compound  space group  case  observed  method  remark  calculated Eg [eV]
RuCo4Si10  I4/mmm, #139  -  -  PBE  -  0.00
Zn3Ge3Sb4F4  Imm2, #44  -  -  PBEsol  -  0.00
Be3CdO4  Amm2  on the lattice of Be3CuO4  -  HSEsol  -  4.01
LuTaO4  P2/c, #13  -  -  HSE06@PBE  -  6.26
Mg14SiSb  Amm2  -  -  PBE  -  0.00
CsBr  Fm-3m  on the lattice of CsCl  unstrained CsBr (Pm-3m): band gap = 7.3 eV  HSE06@PBE  -  5.84
Si2GeO6  C222, #21  +0.8% uniaxial strain along [100]  -  HSE06@PBE  -  6.40
RuCo  Cm  -3% uniaxial strain along [001]  -  PBEsol  -  0.00
MoSSe  -  two-dimensional structure, +3% biaxial strain in its plane  -  PBEsol  -  1.19
In2AgF3  P-3m1  -  -  PBE  -  0.42
ordered Hf0.5Zr0.5O2  P21/c, #14  -  -  HSE06@PBE  -  5.71
4H-ZnS  P63mc, #186  -0.8% biaxial strain in the (0001) plane  unstrained ZnS (4H, P63mc): band gap = 3.85 eV  r2SCAN  -  2.78
Li2TaNbO6  P4/m  -  -  mBJ  -  3.10
tetragonal PbTiO3  -  -  -  GW (G₀W₀@PBE)  -  3.24
elpasolite Cs2LiLaCl6  -  -  -  HSE06@PBE  doubtful  8.28
ordered In0.5Al0.5Sb  R3m, #160  +2.25% shear strain between [1-100] and [0001]  -  r2SCAN  -  0.83
cubic CdF2  -  -  band gap = 8.0 eV (approximate value)  HSE06@PBE  -  4.92
Li5TaO5  C2/m, #12  -  -  LDA  -  3.65
Sc2AlGaSiO8  Cm, #8  -1% biaxial strain in the (010) plane  -  LDA  -  3.57
3R-MoSe2  R3m, #160  +0.75% biaxial strain in the (0001) plane  MoSe2 (3-layer polytype, R3m): optical gap = 1.51 eV (nanostructure, 2 layers, photoluminescence)  r2SCAN0  -  1.94
ordered Cd0.5Hg0.5S0.5Se0.5  P3m1, #156  -  -  WC  -  0.00
PtSnWSe6  P3m1, #156  on the lattice of PtSnWS6  -  rev-vdW-DF2  -  0.00
Au2O3  Fdd2, #43  -  -  RPBE  -  0.67
Ta3VO10  Amm2, #38  +1.6% biaxial strain in the (001) plane  -  HSEsol  -  3.27